* InTiB (P6₃/mmc): r²SCAN crystallographic density D_x 6.60 g/cm3, signed distance to the hull of all other phases (positive above) 93 meV/atom, cohesive energy of the solid 5.02 eV atom⁻¹, DOS at the Fermi level 0.52 per eV per atom
* TiCs₂I₄Cl₂ (I4/mmm): DD-r2SCANH with spin-orbit coupling minimum direct energy gap less the fundamental gap with the dielectric-dependent hybrid DD-r²SCANH 0.06 eV
* AgAsP₃Br (P2₁): r²SCAN magnetic moment 0.0 μB per atom
* NbKSe₂ (P6₃/mmc): r²SCAN crystallographic density D_x 5.25 g/cm3, signed distance to the hull of all other phases (positive above) 28 meV/atom, cohesive energy of the solid 4.27 eV atom⁻¹
* VMgO₃ (Cmcm): r²SCAN crystallographic density D_x 2.95 g/cm3, signed distance to the hull of all other phases (positive above) -1 meV/atom, cohesive energy of the solid 5.80 eV atom⁻¹
* AcOI₂ (C2/m): r2SCAN+rVV10 magnetic moment 0.0 μB per atom
* RaGe₂ (I4₁/amd): r²SCAN formation energy -0.5 eV atom⁻¹
* CrCoRbF₆ (F4̄3m): r²SCAN formation energy -2.8 eV atom⁻¹
* AlSO₄F (P2₁2₁2₁): HSE volume per atom 12 Å³/atom
* CdCl2-type CdBr₂: HSE06+D3 magnetic moment 0.0 μB per atom
* Fe₂MgTeCl₄ (C2): r2SCAN+U+rVV10 formation energy -1.2 eV atom⁻¹
* Tb2Ru2CuSi (C2/m): r²SCAN crystallographic density D_x 9.95 g/cm3, signed distance to the hull of all other phases (positive above) 60 meV/atom, DOS at the Fermi level 0.60 per eV per atom
* BiCaLi (Pnma): r2SCANh formation energy -1.0 eV atom⁻¹
* SnMn₂Se₂S₂ (Cmmm): r²SCAN maximal altermagnetic spin-splitting energy 0.32 eV, average altermagnetic (AM) splitting of opposite-spin bands 0.076 eV, energy by which the lowest altermagnetic ordering is favored over its best non-AM competitor 2.5 meV per magnetic atom
* beta-Fe2O(PO4) (I41/amd): r2SCAN+U volume per atom 11 Å³/atom [expt.: volume = 11.08 Å³/atom (293 K, diffraction)]
* MoCa₃As₃ (R3̄): r²SCAN volume per atom 27 Å³/atom
* CaCO₃ (R32): GGA-PBE crystallographic density D_x 2.59 g/cm3, signed distance to the hull of all other phases (positive above) 20 meV/atom, cohesive energy of the solid 6.08 eV atom⁻¹ [expt.: CaCO3 (R-3c): cohesive energy = 2850 kJ/mol (standard enthalpy of atomisation); CaCO3 (calcite, R-3c): density = 2.715 g/cm³]
* MoGdSr₂O₆ (P2₁/c): r2SCAN+U volume per atom 14 Å³/atom
* Sr2YbRuO6 (P21/c): r²SCAN crystallographic density D_x 6.76 g/cm3, signed distance to the hull of all other phases (positive above) -37 meV/atom, cohesive energy of the solid 5.54 eV atom⁻¹
* SnAg₂Cl₆ (P3̄1c): r2SCAN+rVV10 formation energy -1.0 eV atom⁻¹
* LaBiTe3 (C2/m): r2SCAN+rVV10 magnetic moment 0.0 μB per atom
* MnLi₂TeSe (I2₁2₁2₁): HSE calculated min. direct gap 2.79 eV
* chalcopyrite GaAgS₂ (I4̄2d): r2SCAN+rVV10 crystallographic density D_x 4.73 g/cm3, cohesive energy of the solid 3.71 eV atom⁻¹ [expt.: density = 4.7 g/cm³]
* In₂PdSe₄ (C2/m): r2SCAN+rVV10 magnetic moment 0.0 μB per atom